DFT results

We ran DFT-PBEsol on Ag3AuIn8 (space group I4122, tetragonal) and found that its energy relative to the P422 order is -0.054 meV/atom.

When NiTlS (space group C2/m, monoclinic) is calculated with PET-OMat-S (machine-learned potential), the volume is 22.0 Å³ per atom.

When Sc2TiIn (space group P4/mmm) (on the lattice of Sc2ZrIn) is calculated with hybrid DFT (HSE06), the calculated band gap is 0.00 eV.

We ran DFT-PBEsol on YbMn2Ge2 (space group I4/mmm, tetragonal) (remark: not the ground state; 4f moments left out) and found that its density of states within about 0.2 eV of the Fermi level is 0.615 states/eV per atom, its spin polarisation near the Fermi level is -22.48 % and its largest spin moment on one atom is 2.098 μB. In experiments on it, the ordered moment is 3.03 μB (powder, for Mn, 10 K, neutron diffraction).

We ran PBEsol+D3(BJ) on Li2MgCdBi2 (space group P-4m2, tetragonal) and found that its calculated band gap is 0.00 eV.

We ran DFT-PBEsol on TaWMo4RhIr (space group Pmm2) and found that its density of states within about 0.2 eV of the Fermi level is 1.135 states/eV per atom.

When Li3PdGa3Sn2 (space group P-62m) is calculated with DFT (r2SCAN) (remark: doubtful), the density of states within about 0.2 eV of the Fermi level is 0.322 states/eV per atom.

We ran rMS-RPBEl on tetragonal SrSnO3 (space group I4/mcm, tetragonal) (-3.6% axial strain in the [110] direction) and found that its median energy of the optical transitions is 9.301 eV.

We ran TM on Sc5RhAg4 (space group P4/mmm) and found that its density of states within about 0.2 eV of the Fermi level is 0.830 states/eV per atom.

When wurtzite InP (space group P63mc, hexagonal) (-2.4% biaxial strain parallel to (10-10), zero out-of-plane strain) is calculated with hybrid DFT (HSE06), the calculated smallest direct gap is 1.740 eV, the energy relative to the unstrained cell is 16.17 meV/atom and the mean in-plane stress, positive in tension is -4.336 GPa. When InP (P63mc) is measured, the band gap is 1.42 eV (nanostructure, 300 K, photoluminescence).

We ran AM05 on TiPt (space group P4/nmm, tetragonal) and found that its density of states within about 0.2 eV of the Fermi level is 1.099 states/eV per atom and its mean Fermi velocity is 3.212 10⁵ m/s.

When face-centered cubic Ir is calculated with DFT (LDA), the density of states within about 0.2 eV of the Fermi level is 0.869 states/eV per atom and the mean Fermi velocity is 8.236 10⁵ m/s.

When AuIn (space group P4/mmm, tetragonal) is calculated with PBEsol+SOC, the density of states within about 0.2 eV of the Fermi level is 0.378 states/eV per atom and the mean Fermi velocity is 10.84 10⁵ m/s.

We ran DFT (r2SCAN) on ordered Sn0.5Si0.125Ge0.375 (space group Pmm2, orthorhombic) and found that its density of states within about 0.2 eV of the Fermi level is 0.067 states/eV per atom.

When ordered Sn0.5Ge0.5O2 (space group Cmmm, orthorhombic) (+1.2% biaxial strain parallel to (100)) is calculated with DFT (r2SCAN), the hole mass (harmonic mean over directions) is 1.419 m_e, the energy relative to the unstrained cell is 4.626 meV/atom and the mean in-plane stress, positive in tension is 6.098 GPa.

When NaAuO2 (space group C2/m, monoclinic) is calculated with DFT-PBEsol, the density is 7.786 g/cm³, the mean distance to the nearest neighbour is 2.106 Å, the lattice constant a is 6.630 Å, the lattice constant b is 3.017 Å, the lattice constant c is 6.147 Å and the β of the conventional cell is 119.1 °.

When CsTlMg2Sb2 (space group P-3m1, trigonal) is calculated with DFT-PBEsol, the density is 5.351 g/cm³, the mean distance to the nearest neighbour is 3.152 Å, the lattice constant a is 5.002 Å, the lattice constant c is 9.014 Å and the mean distance from the Mg site to its 3 nearest neighbours is 2.975 Å.

We ran MACE-MPA-0 (machine-learned potential) on Ba3TaTi2O9 (space group P-3m1, trigonal) (remark: without LO-TO splitting) and found that its highest zone-center phonon frequency is 652 cm⁻¹.

We ran HSE06+D3(BJ) on C6HBr2N3O6 (space group C2, monoclinic) and found that its calculated band gap is 3.74 eV.

When Mg4Sc6HfZr (space group I4/mmm, tetragonal) (+2% biaxial strain parallel to (001), zero out-of-plane strain) is calculated with HLE17, the density of states within about 0.4 eV of the Fermi level is 1.308 states/eV per atom.

When Pb4CdS3Se2 (space group I4/mmm, tetragonal) is calculated with HSEsol, the calculated smallest direct gap is 0.936 eV.

When Cu6Fe2SnS8 (space group P-4m2) (+3% biaxial strain in the (001) plane) is calculated with TM (remark: not the ground state), the net magnetic moment is 0.36 μB per atom.

When CdMnGe (space group P4/nmm, tetragonal) is calculated with HSEsol, the density of states within about 0.4 eV of the Fermi level is 0.252 states/eV per atom and the largest spin moment on one atom is 4.236 μB.

We ran hybrid DFT (HSE06) on Ti4Nb5 (space group P-3m1, trigonal) and found that its density of states within about 0.2 eV of the Fermi level is 1.214 states/eV per atom.